Calculated properties

Within MACE-MPA-0 (machine-learned potential), NTi (using the ZrN cell parameters) is found to have a Voigt–Reuss–Hill shear modulus of 62.16 GPa, a Young's modulus (Voigt–Reuss–Hill average) of 152.4 GPa, a single-crystal elastic constant C11 of 125.5 GPa, a single-crystal elastic constant C12 of 76.34 GPa, a single-crystal elastic constant C44 of 113.5 GPa and a Poisson's ratio (Voigt–Reuss–Hill average) of 0.226. Experimentally, unstrained NTi (NaCl type, Fm-3m) has a Young's modulus of 390 GPa. Experimentally, unstrained NTi (cubic, Fm-3m) has a shear modulus of 192 GPa and a Poisson's ratio of 0.19.

An isolated sheet of Bi2S3 (biaxially strained in plane by +2.4%) was studied in PBEsol, where its ionization potential equals 6.47 eV.

Within optB88-vdW, MgVAsO6 (Cm) (at 1.5 GPa) is found to have a directionally averaged hole effective mass (harmonic mean) of 2.100 m_0.

Within MACE-MPA-0 (machine-learned potential), LaO6Ru2Sc (R3, no. 146) is found to have a bulk modulus B0 of 145 GPa.

Within PBE, BiFe2SbO6 (Cm) is found to have a minimum distance from Sb to its nearest neighbors of 2.053 Å and a maximum first-shell bond length around antimony of 2.089 Å.

hexagonal CW (P-6m2, no. 187) was studied in PBE, where its ρλ product along [001] equals 29.69 10⁻¹⁶ Ω m².

Pd was studied in WC+SOC, where its density of states at the Fermi level equals 2.512 states/eV per atom and its mean Fermi velocity ⟨vF⟩ equals 2.505 10⁵ m/s.

Within PET-OMat-S (machine-learned potential), SnGe2Si5 (P3m1) (-1.6% biaxial strain in the (0001) plane) is found to have an elastic strain energy of 5.793 meV atom⁻¹ and a ⟨σ∥⟩ (tension positive) of -2.566 GPa.

Within PBEsol, CuLaNi4 (P-6m2, no. 187) (uniaxial strain ε = +1% along [0001]) is found to have a cell length a of 4.937 Å, a lattice parameter c of 3.968 Å, a ρ of 8.667 g cm⁻³, a mean nearest-neighbour (NN) spacing of 2.508 Å, a minimum distance from Ni to its nearest neighbors of 2.438 Å and a maximum first-shell bond length around nickel of 2.484 Å.

O3SnZn (R32, no. 155) was studied in r2SCAN, where its computed direct band gap equals 1.973 eV. Experimentally, O3SnZn (R-3) has a band gap of 3.7 eV (powder, optical absorption).

AlTa (P4/mmm, no. 123) (uniaxial strain ε = +2% along [001]) was studied in revPBE (remark: doubtful), where its N(E) within ~0.2 eV of EF equals 0.357 states/eV per atom.

Within PBE, Bi2CaMn (P4/nmm, no. 129) (-3% (110) biaxial strain, out-of-plane dimension fixed) is found to have a total magnetic moment per atom of 0.00 μ_B/atom.